In2Li2S6Si [Cc] was studied in r2SCANh, where its lattice parameter along the a axis equals 12.155 Å, its b-axis lattice constant equals 7.069 Å, its lattice constant c equals 12.132 Å and its angle β between lattice vectors a and c equals 110.04 °. Experimentally, In2Li2S6Si (Cc) has a = 12.074, b = 7.022, c = 12.08 Å (single crystal, 296 K, single-crystal diffraction, on the paper's own axes).
CdGeP2 chalcopyrite was studied in DFT-r2SCAN, where its high-frequency relative permittivity equals 10.7. In the lab, CdGeP2 (I-42d) shows an electronic permittivity of 9.85 (chalcopyrite).
spinel CdIn2O4 [Fd-3m] was studied in r2SCAN0, where its lattice parameter along the a axis equals 9.131 Å. In experiments on it, a = 9.115 Å (spinel).
Within LAK, BiLaPd [F-43m] is found to have a lattice parameter along the a axis of 7.082 Å. In the lab, BiLaPd (F-43m) shows a = 6.82 Å.
Ti3GeC2 [P63/mmc] was studied in r2SCANh (remark: without LO-TO splitting), where its highest optical phonon frequency at Γ equals 691 cm⁻¹. Experimentally, it has a highest zone-centre phonon of 664 cm⁻¹ (highest Raman-active mode, A1g, Raman spectroscopy).
Pt [Fm-3m] was studied in DFT-r2SCAN, where its bulk modulus equals 272 GPa. When it is measured, the bulk modulus is 280 GPa (isothermal).
Within r2SCANh, AlSb is found to have a lattice parameter along the a axis of 6.165 Å. When AlSb (F-43m) is measured, a = 6.13 Å (single crystal, 300 K).
Within PBE0, chalcopyrite AgAlS2 [I-42d] is found to have a volume per atom of 21.4 Å3/atom. Measurements on it find a volume of 20.80 Å³/atom (diffraction).